{"compound": "Pd2Pt2GeSi3", "space_group": "Pm", "system": "neutral Pd vacancy (next to 2 Ge, 4 Pt and 4 Si), 32-atom cell, from the pure elements", "method": "GGA-PBE", "defect formation energy [eV]": 1.40}
{"compound": "PbGeCl₄", "space_group": "Pmn2₁, orthorhombic", "method": "GGA-PBE", "volume [Å³ per atom]": 32.7}
{"compound": "ZrTi₂N₃", "space_group": "P3̄m1, trigonal", "method": "r²SCAN+rVV10", "density of states within about 0.2 eV of the Fermi level [states/eV per atom]": 0.361}
{"compound": "ordered Sb₂Se₁.₂₅S₀.₂₅Te₁.₅", "space_group": "P1, triclinic", "system": "2D sheet, 1 layer", "method": "PBE+D3(BJ)", "remark": "doubtful", "ionization potential [eV]": 5.49}
{"compound": "lanthanum lutetium oxide", "space_group": "P3m1, trigonal", "method": "HSE", "calculated widest gap near the Fermi level [eV]": 5.648, "calculated gap between filled and empty levels [eV]": 5.648, "experiment": "LaLuO3 (Pnma): optical gap 5.6 eV (at an unstated temperature, on a single crystal)"}
{"compound": "ordered TiSi₀.₅Ge₀.₅(010) surface", "space_group": "Cmmm, orthorhombic", "system": "6.5 Å film", "method": "MACE-MPA-0 (machine-learned potential)", "surface energy [J/m²]": 1.02}
{"compound": "ordered Sn₀.₂₅Ge₀.₅Si₀.₂₅O₂", "space_group": "C2/m, monoclinic", "system": "neutral Si antisite on the Ge site (SiGe), 36-atom cell", "method": "GGA-PBE", "calculated widest gap near the Fermi level [eV]": 1.686, "calculated gap between filled and empty levels [eV]": 1.686}
{"compound": "ordered Sn₀.₅Ge₀.₅S₀.₅Se₀.₅", "space_group": "P2₁/m, monoclinic", "system": "2D sheet, 1 layer", "method": "rev-vdW-DF2", "cleavage energy [J/m²]": 0.45}
{"compound": "SnPt₂S₂Te₄", "system": "2D sheet", "method": "LAK", "energy of formation [eV per atom]": -0.32}
{"compound": "ordered PtGe₀.₅Si₀.₅", "space_group": "Pmma, orthorhombic", "method": "GGA-PBE", "density of states within about 0.4 eV of the Fermi level [states/eV per atom]": 0.179}
{"compound": "W2As3", "space_group": "C2/m", "system": "neutral W vacancy (6-fold site), 30-atom cell, As-rich", "method": "MACE-MPA-0 (machine-learned potential)", "defect formation energy [eV]": 1.32}
{"compound": "Li₄PbSe₂I₂", "space_group": "P4/mmm, tetragonal", "system": "Te-for-I substitution (TeI) (8-fold site), 1 in 8", "method": "GGA-PBE", "lattice constant a [Å]": 4.711, "lattice constant c [Å]": 11.35, "mean distance from the doped site to its 8 nearest neighbours [Å]": 2.854, "change in volume per atom [%]": -1.158}
{"compound": "Cu₂CoO₃(100) surface", "space_group": "Pmmn, orthorhombic", "system": "7.6 Å film", "method": "GGA-PBE", "remark": "not the ground state", "work function [eV]": 5.21}
{"compound": "SnBiSbS₄", "system": "neutral Bi antisite on the Sb site (BiSb) in a sheet, 28-atom cell", "method": "GGA-PBEsol", "remark": "doubtful", "electron affinity [eV]": 5.25}
{"compound": "ordered InP₀.₆Sb₀.₄", "space_group": "I4̄m2, tetragonal", "method": "r²SCAN", "remark": "doubtful: the gap is so narrow that the bands may be inverted", "hole mass (harmonic mean over directions) [m_e]": 0.071}
{"compound": "HfTa₂Ge₆", "space_group": "C222, orthorhombic", "method": "SevenNet-l3i5 (machine-learned potential)", "energy of formation [eV per atom]": -0.31}
{"compound": "m-zirconia(010) surface", "system": "10.5 Å film", "method": "HSE06@PBE", "calculated smallest direct gap [eV]": 3.513, "experiment": "bulk ZrO2 (monoclinic, P21/c): smallest direct gap 5.3 eV (electron energy loss spectroscopy)"}
{"compound": "silver indium telluride", "space_group": "R3̄m, rhombohedral", "system": "Zn-for-In substitution (ZnIn), 1 in 7", "method": "r²SCAN", "lattice constant a [Å]": 4.236, "lattice constant c [Å]": 20.67, "mean distance from the doped site to its 6 nearest neighbours [Å]": 2.910, "change in volume per atom [%]": -1.631}
{"compound": "2H-tungsten diselenide", "method": "PBE+D3(BJ)", "lattice constant a [Å]": 3.278, "lattice constant c [Å]": 12.78, "experiment": "a = 3.286 Å (2H)"}
{"compound": "trichromium silicide", "space_group": "Fm3̄m, cubic", "system": "Ni-for-Cr substitution (NiCr) (next to 4 Cr and 4 Si), 1 in 24", "method": "PET-OMat-S (machine-learned potential)", "substitution energy [eV]": -0.37}
{"compound": "Zr₂PbSiO₈", "space_group": "I4̄m2, tetragonal", "method": "GGA-PBEsol", "highest zone-centre vibration of the computed cell [cm⁻¹]": 911.8}
{"compound": "Ni₂GaSb(100) surface", "space_group": "Pmn2₁, orthorhombic", "system": "3.7 Å film", "method": "GGA-PBE", "calculated band gap [eV]": 0.00}
{"compound": "Ni₂MgSn(110) surface", "space_group": "Fm3̄m, cubic", "system": "6.5 Å film", "method": "PBE+rVV10L", "remark": "doubtful: it includes the strain energy of another functional's geometry", "surface energy [J/m²]": 1.25}
{"compound": "Mo2SSe3", "space_group": "P3m1", "system": "neutral Mo vacancy (next to 3 S and 3 Se), 24-atom cell, from the pure elements", "method": "LDA", "remark": "doubtful: it includes the strain energy of another functional's geometry", "defect formation energy [eV]": 5.97}